r2SCAN run on KScRu2O6 (Imm2), (100) surface, 8.4 Å film finished: net spin moment = 0.40 μB/atom
LDA run on Pt4NiCu4 intermetallic (I4/mmm), (001) slab, slab thickness = 5.5 Å finished: net spin moment = 0.05 μB/atom
LDA run on NpRh2Ge2 (neptunium rhodium germanide) (I4/mmm), (100) slab, slab thickness = 4.0 Å finished: net spin moment = 0.73 μB/atom
vdW-DF-cx run on MnNi5 intermetallic, (10-10) film, t_film ≈ 7 Å, surface ∥ parent {11-20}_hex, Pd replacing the outermost Ni finished: net spin moment = 1.00 μB/atom
PBEsol run on Fe3Pt2 intermetallic, (001) film, around 9 Å thick, {100} surface in the parent cubic setting finished: net spin moment = 1.91 μB/atom
r2SCAN run on Nb2V2S5Te3 (Pm) finished: net spin moment = 0.31 μB/atom
HSE06 run on CoAg3Cu2 intermetallic (P3m1), (11-20) slab, slab thickness = 5.4 Å finished: net spin moment = 0.34 μB/atom
r2SCAN run on Ti2IrO5 (C2/m) finished: net spin moment = 0.12 μB/atom
PBEsol+SOC run on potassium hexabromoiridate(IV) (K2IrBr6) (C2/m), (001) slab, slab thickness = 5.9 Å finished: net spin moment = 0.03 μB/atom
r2SCAN+rVV10 run on FePt3Ni4 intermetallic (Immm) finished: net spin moment = 0.96 μB/atom
PBEsol run on CaCo2B2N (I4/mmm) finished: net spin moment = 0.06 μB/atom
mBEEF run on NbFe intermetallic (Pm-3m) finished: net spin moment = 0.57 μB/atom
LDA run on Cs4IrO4 (cesium iridium oxide) (C2/m) finished: net spin moment = 0.33 μB/atom
HSEsol run on MnPtS2O8 (C2/m) finished: net spin moment = 0.58 μB/atom
PBEsol+U run on rhombohedral holmium oxyfluoride, (0001) slab, slab thickness = 12.5 Å finished: net spin moment = 1.33 μB/atom
HSE06 run on CaEuGeAs2 (Cm) finished: net spin moment = 1.40 μB/atom
PBEsol+SOC run on CeCuAl (P-62m), (10-10) surface, 5.9 Å film finished: net spin moment = 0.28 μB/atom
PBEsol run on full-Heusler FeCo2Si finished: net spin moment = 1.30 μB/atom [expt.: saturation moment per atom 1.492 μB (L2_1 Heusler, 5 K, SQUID magnetometry)]
rev-vdW-DF2 run on MnSeF (P3m1) finished: net spin moment = 1.33 μB/atom
HSE06 run on CoCu intermetallic (R-3m) (remark: doubtful: the cells may be in different spin or electronic states, so their differences needn't come from the stated change) finished: net spin moment = 0.93 μB/atom
LDA (VWN) run on AuCu3-type uranium trialuminide, (111) slab, slab thickness = 9.7 Å (remark: not the ground state) finished: net spin moment = 0.49 μB/atom
HISS run on KMnSbI6 (P312), (11-20) slab, slab thickness = 11.3 Å finished: net spin moment = 0.56 μB/atom
PBEsol run on UAs (Pm-3m), (110) surface, 12.2 Å film finished: net spin moment = 1.34 μB/atom
PBEsol run on Nb2Co3Ag intermetallic (Ama2), (010) slab, slab thickness = 4.1 Å finished: net spin moment = 0.34 μB/atom